1. Ti2CN (R-3m, no. 166), uniaxial [1-100] strain of -2.4%: GFN1-xTB (tight binding) volume per atom 9.4 Å³ per atom
2. Al7Ni (P-6m2, no. 187), +2.25% equibiaxial strain in (0001), other strain components zero: EAM (force field) (remark: doubtful: it relaxed to a cell whose proportions differ from the given one's by over 8%) elastic strain energy 8.984 meV per atom, mean biaxial stress (tension positive) 3.799 GPa
3. WTaC (P3m1, no. 156): PET-OMAD-S (machine-learned potential) (remark: without LO-TO splitting) highest Γ-point phonon frequency 669 cm-1
4. K2CdZnAs2 (P-6m2): r²SCAN0 calculated energy band gap 1.34 eV
5. InAuMn2 (P4/mmm, no. 123), (110) in-plane biaxial strain of -2%: GGA-PBE magnetization M 0.00 Bohr magnetons per atom
6. Ga7P4Sb3 (Cm), Cm order with 33% unlike pairs: SCAN (remark: doubtful: it includes the strain energy of another functional's geometry) total energy minus that of the Cm configuration in which 52% of pairs are unlike -0.284 meV per atom
7. ReWS4 (P-6m2, no. 187), at a pressure of 2 GPa: r²SCAN+rVV10 average DOS within approximately ±0.2 eV of the Fermi level 0.523 states/eV per atom
8. AlBN2 (Amm2, no. 38): PET-OMAD-S (machine-learned potential) (remark: doubtful: it includes the strain energy of another functional's geometry) formation energy -0.85 eV atom⁻¹
9. terbium nitride (Fm-3m, no. 225), uniaxial [111] strain of -0.8%: GGA-PBEsol (remark: doubtful) average DOS within approximately ±0.2 eV of the Fermi level 1.977 states/eV per atom, spin polarisation in the vicinity of the Fermi level -96.25 %
10. Ti2ZrPb3O9 (Cmmm, no. 65), at a pressure of 6 GPa: r²SCAN+rVV10 volume per atom 12.5 Å³ per atom
11. tetragonal lead titanate, at a pressure of 8 GPa: GGA-PBEsol volume per atom 11.7 Å³ per atom; vs measured: PbTiO3 (P4mm) at ambient pressure: volume = 12.62 Å³/atom (298 K, diffraction)
12. MgZnSi2N4 (Pc), -1% biaxial strain in the (001) plane: PET-MAD-S 1.6+D3(BJ) (machine-learned potential) volume per atom 10.2 Å³ per atom
13. zinc-blende gallium phosphide: GGA-PBEsol calculated energy band gap 1.48 eV; vs measured: band gap = 2.25 eV (zincblende, 300 K)
14. ordered W0.75Mo0.25S2 (P-6m2, no. 187): DFT-LDA (remark: doubtful: it includes the strain energy of another functional's geometry) formation energy -1.12 eV atom⁻¹
15. ordered In0.5Ga0.5S (P4/mmm, no. 123): RPBE average DOS within approximately ±0.2 eV of the Fermi level 0.415 states/eV per atom
16. thallium chloride (Fm-3m, no. 225): PET-OMat-S (machine-learned potential) Hill-averaged shear modulus GH 7.04 GPa, Hill-averaged Young's modulus 18.82 GPa, C11 38.30 GPa, C12 9.68 GPa, C44 4.19 GPa, ν_VRH 0.337; vs measured: TlCl (CsCl type, Pm-3m): Poisson's ratio = 0.33 (300 K, Hill average from single-crystal constants, ultrasonic pulse); TlCl (Pm-3m): shear modulus = 9.2 GPa, Young's modulus = 25 GPa
17. MnLa2Se2Te2, sheet: GGA-PBE mean NN distance 2.935 Å, distance between the outermost atomic planes 10.10 Å, a-axis lattice constant 4.460 Å, average La-site bond length (3 nearest neighbors) 2.889 Å
18. HfZr2CN2 (I4/mmm, no. 139): WC (remark: doubtful: it includes the strain energy of another functional's geometry) formation energy -1.66 eV atom⁻¹
19. HfZrN2 (P4/mmm), P4/mmm order with 67% unlike pairs: GGA-PBEsol volume per atom 11.6 Å³ per atom
20. rock-salt SnP (Fm-3m), +3% uniaxial strain along [001]: PET-MAD-S 1.6 (machine-learned potential) elastic strain energy 7.207 meV per atom, uniaxial stress σ (positive in tension) 3.584 GPa
21. beta-pyrochlore Os2CsO6, uniaxial [001] strain of +2%: SevenNet-0 (machine-learned potential) elastic strain energy 2.463 meV per atom, uniaxial stress σ (positive in tension) 2.625 GPa
22. GaB3P4 (P-43m, no. 215): GGA-PBE volume per atom 13.8 Å³ per atom
23. SnCe2SiO8 (I-4m2, no. 119), (110) in-plane biaxial strain of -2%: GGA-PBE softest optical mode frequency at q = 0 (negative if unstable) 74.95 cm-1
24. BiTiSr2O6 (Fm-3m, no. 225): GGA-PBEsol formation energy -2.44 eV atom⁻¹
25. ordered Sc0.5Al0.5N (P4/mmm, no. 123), [100], [001] shear strain component = +4.5%: SCAN CBM effective mass 0.28 m_e
26. SnGe6Pb (Pm, no. 6): MACE-MPA-0 (machine-learned potential) formation energy 0.11 eV atom⁻¹
27. Cd3PAs (Cmme, no. 67): GGA-PBEsol average DOS within approximately ±0.2 eV of the Fermi level 0.177 states/eV per atom
28. rock-salt yttrium nitride (Fm-3m, no. 225): GGA-PBE incompressibility 159 GPa
29. SbAsN2, two-dimensional crystal, in-plane strain: +1.5%, biaxial: HSE06@PBE calculated direct band gap 2.654 eV
30. MoW2Si6 (C2/m, no. 12): DFT-LDA average DOS within approximately ±0.2 eV of the Fermi level 0.093 states/eV per atom
31. MgTe3 (P-421m, no. 113): r2SCAN meta-GGA formation energy -0.32 eV atom⁻¹
32. ordered Zn0.25Cd0.75O (P-43m, no. 215), +1% equibiaxial strain in (111), other strain components zero: GGA-PBE elastic strain energy 1.864 meV per atom